First-principles data

PBEsol predicts that a substitutional Ge impurity at the Bi site (Ge_Bi) (site 2 of 3) in PtBi₂ (P31m) (on 1 of 18 sublattice sites) has a density of states within about 0.4 eV of the Fermi level of 0.418 states/eV per atom.
PET-MAD-S 1.6 (machine-learned potential) gives a substitutional Br impurity at the Se site (Br_Se) (site 3 of 3) in Ta₂SSe₃ (P3m1) (on 1 of 12 sublattice sites) (remark: doubtful: it includes the strain energy of another functional's geometry) a substitution energy of -0.34 eV.
PBEsol gives Fe₃Ni₂(0001) surface (R3̄m) (8.2 Å slab) a work function of 3.88 eV.
PET-OMat-S (machine-learned potential) predicts that CoCu₂(001) surface (I4/mmm) (16.5 Å slab) has a surface energy of 1.59 J/m2.
PBE0@PBE gives IrSbS(100) surface (Pmn2₁) (3.8 Å slab) a calculated smallest direct gap of 1.450 eV.
vdW-DF-C09 predicts that the (001) surface of B20 NiSi (P213) (4.5 Å film) has a calculated band gap of 0.00 eV. In the lab, bulk NiSi (Pnma) shows a band gap of 0 eV (a metal, no gap).
PBE predicts that a substitutional C impurity at the N site (C_N) (next to 3 Ge) in Ge₃Si₃N₈ (P6̄) (on 1 of 16 sublattice sites) has a calculated widest gap near the Fermi level of 1.344 eV and a calculated gap between filled and empty levels of 0.373 eV.
revPBE predicts that a substitutional P impurity at the S site (P_S) (site 2 of 5) in a sheet of Hf₂Zr₃S₁₀ (on 1 of 20 sublattice sites) has a work function of 6.10 eV.
GLLB-SC gives CaMgF4 (P4/mmm) a calculated band gap of 11.66 eV.
PBE gives Sr₂MgWO₆(100) surface (I4/m) (5.6 Å slab) a calculated smallest direct gap of 2.741 eV. Experiment gives bulk Sr2MgWO6 (I4/m) an optical gap of 3.6 eV (at room temperature, from the onset of optical absorption).
PBE predicts that Li₄GeS₂O₂ (Cmcm) has a formation energy of -1.45 eV/atom.
PBEsol predicts that NaAgCo₂O₄(010) surface (C2/m) (4.3 Å slab) has a work function of 3.98 eV.
PET-MAD-S 1.6+D3(BJ) (machine-learned potential) gives neutral antisite Se on the S sublattice (Se_S) in W₂SSe₃ (P6̄m2) (supercell size: 36 atoms, reference: pure elements) a formation energy of 0.51 eV.
optB88-vdW gives the (11-20) surface of TlBiSeTe (R3m) (6.6 Å film) an electron affinity of 4.30 eV.
PBE gives a neutral O interstitial (Oᵢ) in L12 NbRu₃ (ruthenium-rich, 32 atoms/cell) a formation energy of -1.18 eV.
LDA gives diamond cubic Si (Fd3̄m) a volume of 19.9 Å³/atom. Experimentally, Si (Fd-3m) has a volume of 20.02 Å³/atom (diffraction).
HSEsol predicts that a sheet of InSbSe2Te has a calculated widest gap near the Fermi level of 0.997 eV and a calculated gap between filled and empty levels of 0.997 eV.
r2SCAN+SOC gives a neutral Ta monovacancy (V_Ta) (next to 4 Ge, 2 Si and 6 Ta) in Ta₂SiGe (Pmm2) (supercell size: 32 atoms, reference: pure elements) (remark: doubtful: it includes the strain energy of another functional's geometry) a formation energy of 2.25 eV.
PBEsol predicts that a neutral Ge monovacancy (V_Ge) (site 5 of 5) in SnGe₄ (Cm) (30 atoms per supercell) has a density of states within about 0.4 eV of the Fermi level of 0.270 states/eV per atom.
vdW-DF-C09 gives a sheet of GeBi2Te4 (under +1% of biaxial strain in its plane) a calculated widest gap near the Fermi level of 0.367 eV and a calculated gap between filled and empty levels of 0.367 eV.
PBEsol predicts that FeCu₄Al₅(010) surface (C2/m) (8.0 Å slab) has a work function of 4.66 eV.
SevenNet-0 (machine-learned potential) gives a substitutional Nb impurity at the Zr site (Nb_Zr) in Zr₂CN (R3̄m) (on 1 of 14 sublattice sites) a substitution energy of 1.00 eV.
LAK gives Co4HfZrSi2Ge2 (Amm2) (remark: doubtful: it includes the strain energy of another functional's geometry) an energy of mixing from Co4HfZrSi4 and Co4HfZrGe4 in the Cmmm structure of 5.339 meV/atom.
LDA gives Si₇C (R3) a volume of 15.3 Å³/atom.